Computed values

Be2Cd3SSe4 (I-4m2) (+1.5% biaxial strain in the (001) plane) was studied in r2SCAN meta-GGA, where its computed bandgap energy equals 1.55 eV.
ZnY2SnN4 (I-42m) was studied in evGW0@PBEsol, where its computed direct gap E_g,dir equals 2.465 eV.
Within evGW0@r²SCAN, Bi3NbO7 (C2221) (+0.8% biaxial strain in the (010) plane) is found to have a computed bandgap energy of 3.04 eV.
Ru2PdNi3GeSi2 (Ama2) (at 3 GPa) was studied in r2SCAN meta-GGA, where its density of states within about 0.4 eV of the Fermi energy equals 0.561 states/eV per atom.
CoFe (C2/m) was studied in DFT-LDA (remark: doubtful: it includes the strain energy of another functional's geometry), where its heat of formation equals -0.03 eV per atom.
Within CHGNet 0.3.0 (machine-learned potential), zinc-blende CoN (+2% biaxial strain in the (110) plane) is found to have a ΔE vs. the undeformed cell of -0.067 meV per atom and a mean biaxial stress (tension positive) of 0.514 GPa.
Within r2SCAN meta-GGA, In3Al3As4Bi2 (Cm) is found to have a heat of formation of -0.28 eV per atom.
Within DFT (PBEsol), CoNi4Cu3 (P2/m) (+2% biaxial strain in the (001) plane) is found to have a unit-cell parameter a of 4.384 Å, a unit-cell parameter b of 2.508 Å, a c-axis length of 8.003 Å, a crystal density of 9.139 g/cm³, an average nearest-neighbor distance of 2.441 Å and a smallest first-neighbour distance of cobalt of 2.412 Å.
Within PET-OMat-S (machine-learned potential), ZnAlGaSe2Te2 (C2) is found to have a lowest zone-center optical phonon frequency (negative if imaginary) of 62.71 cm-1.
Within PET-OMat-S (machine-learned potential), Fe9Al2Zn (P-3m1) is found to have a shear modulus (VRH average) of 50.60 GPa, an E_VRH of 134.4 GPa, a second-order elastic constant C11 of 249.3 GPa, a second-order elastic constant C12 of 87.83 GPa, a second-order elastic constant C13 of 54.06 GPa and a second-order elastic constant C33 of 283.4 GPa.
Within AM05, CrIr3 (Pm-3m) is found to have a density of states within about 0.2 eV of the Fermi energy of 0.711 states/eV per atom, a mean magnitude of the group velocity on the Fermi surface of 5.794 10⁵ m/s, a spin polarisation near the Fermi level of 38.69 % and a largest atomic spin magnetic moment of 1.554 Bohr magnetons.
Within HSE06+D3, C9H8ClNO3 (P-1) (at 6 GPa) is found to have a volume per atom of 8.4 Å³ per atom. Experimentally, C9H8ClNO3 (P-1) at ambient pressure has a volume of 10.76 Å³/atom (120 K, diffraction).
Ag2CoAu9 (C2/m) was studied in WC, where its magnetic moment per atom equals 0.15 μB/atom.
Within HSE06 hybrid DFT, Cu4MnSi2S7 (C2) is found to have a volume per atom of 18.4 Å³ per atom.
Within HISS, MoBr4 (C2/m) is found to have a magnetic moment per atom of 0.20 μB/atom.
Within DFT (PBEsol), Cs2NbI6 (Fm-3m) is found to have a shear modulus (VRH average) of 6.50 GPa, an E_VRH of 16.57 GPa, a second-order elastic constant C11 of 17.88 GPa, a second-order elastic constant C12 of 9.38 GPa, a second-order elastic constant C44 of 8.65 GPa and a Poisson's ratio (Hill) of 0.274.
BaVO2H (P4/mmm) was studied in r2SCAN meta-GGA, where its volume per atom equals 12.5 Å³ per atom.
Mn4GaGe3 (R3) was studied in PBEsol+DMFT, where its long-time d-shell moment in the paramagnet (maximum over sites) equals 2.062 Bohr magnetons and its largest instantaneous d-shell magnetic moment equals 2.722 Bohr magnetons.
Ba9Ge4O (I4/m) was studied in r2SCAN meta-GGA, where its computed direct gap E_g,dir equals 0.437 eV.
B-Nb2O5 (C2/c) was studied in sX-LDA, where its computed bandgap energy equals 3.91 eV. Experimentally, Nb2O5 (amorphous) has a band gap of 3.4 eV.
CoCu6Al7 (P2/m) (-0.75% biaxial strain in the (001) plane) was studied in r2SCAN meta-GGA, where its longest Cu bond length in the first coordination shell equals 3.057 Å and its perpendicular strain ε_⊥ along the (001) normal equals 0.964 %.
Within CHGNet 0.3.0 (machine-learned potential), Ru4CoIr7 (C2) (-3.6% uniaxial strain along [010], other dimensions held) is found to have a ΔE vs. the undeformed cell of 29.64 meV per atom and a uniaxial stress (tension positive) of -19.92 GPa.
Within DFT (PBEsol), Fe2Pt3Ni7 (C2/m) is found to have a volume per atom of 11.8 Å³ per atom.
Within HSE06+D3(BJ), MnI2 (C2/m) (on the lattice of MnAt2) is found to have a computed bandgap energy of 3.43 eV. Experiment gives MnI2 (P-3m1) a band gap of 4.4 eV (film, 1 layer, scanning tunnelling microscopy and spectroscopy).
Y3GaO6 (Cmc21) (+1.6% uniaxial strain along [100]) was studied in HSE06 hybrid DFT, where its longest Y bond length in the first coordination shell equals 2.561 Å and its avg. transverse strain ε_T equals -0.358 %.
Within SevenNet-0 (machine-learned potential), Ag3In2 (P-3m1) is found to have a heat of formation of -0.01 eV per atom.
Within HSE06 hybrid DFT, CsHgNO3Cl2 (P63/mmc) (+1% biaxial strain in the (10-10) plane) is found to have a computed bandgap energy of 4.62 eV. Experiment gives unstrained CsHgNO3Cl2 (P63/mmc) a band gap of 3.1 eV.
Within SevenNet-l3i5 (machine-learned potential), AuAsO2 (C2/m) is found to have an ω_max(Γ) of the simulation cell of 703.7 cm-1.
Within rSCAN, InGaAl2P4 (R3m) is found to have a heat of formation of -0.58 eV per atom.
Ta10Si6C (P-31m) was studied in PET-OMat-S (machine-learned potential) (remark: without LO-TO splitting), where its highest-frequency Γ mode without LO–TO splitting equals 568 cm-1.
AlO (Imm2) was studied in HSE06 hybrid DFT, where its computed direct gap E_g,dir equals 3.378 eV, its shear modulus (VRH average) equals 48.10 GPa, its E_VRH equals 126.5 GPa, its Poisson's ratio (Hill) equals 0.315, its aggregate compressional wave velocity V_P equals 8.524 km s⁻¹ and its transverse sound velocity v_t of the polycrystalline aggregate equals 4.431 km s⁻¹.
VTaSiC3 (P3m1) (+1% uniaxial strain along [1-100], other dimensions held) was studied in DFT (PBEsol), where its computed bandgap energy equals 0.00 eV.